thortveitite-type In2Ge2O7 (C2/m): theory against experiment

Volume
- calculated, PBEsol: 13.02 Å³/atom
- calculated, HSE06: 12.97 Å³/atom
- calculated, BEEF-vdW: 13.62 Å³/atom
- calculated, PBE0: 12.95 Å³/atom
- calculated, PBE: 13.49 Å³/atom
- calculated, r2SCAN: 12.98 Å³/atom
- calculated, LDA: 12.68 Å³/atom
- calculated, PBEsol+D3(BJ): 13.04 Å³/atom
- calculated, HISS: 12.73 Å³/atom
- calculated, revPBE: 13.99 Å³/atom
- calculated, MACE-MPA-0+D3(BJ) (machine-learned potential): 13.25 Å³/atom
- calculated, SevenNet-l3i5+D3(BJ) (machine-learned potential): 13.26 Å³/atom
- calculated, GAM: 13.56 Å³/atom
- calculated, PET-OMAD-S (machine-learned potential): 13.02 Å³/atom
- measured: 12.73 Å³/atom (300 K, diffraction)
- measured: 12.54 Å³/atom (diffraction)

Band gap
- calculated, GW (G0W0 from HSE06): 4.70 eV
- calculated, PBEsol: 1.99 eV
- calculated, GW (G0W0 from PBEsol): 4.04 eV
- calculated, mBJ: 3.97 eV
- calculated, LDA: 1.93 eV
- calculated, PBE: 1.76 eV
- calculated, MGGAC: 3.17 eV
- calculated, TM: 2.12 eV
- calculated, QSGW with the vertex: 5.47 eV
- calculated, GW (G0W0 from r²SCAN): 4.49 eV
- calculated, PBE0: 4.53 eV
- calculated, HSE06: 3.87 eV
- calculated, GW (G0W0 from PBE): 3.23 eV
- calculated, GLLB-SC: 4.02 eV
- measured: 4.43 eV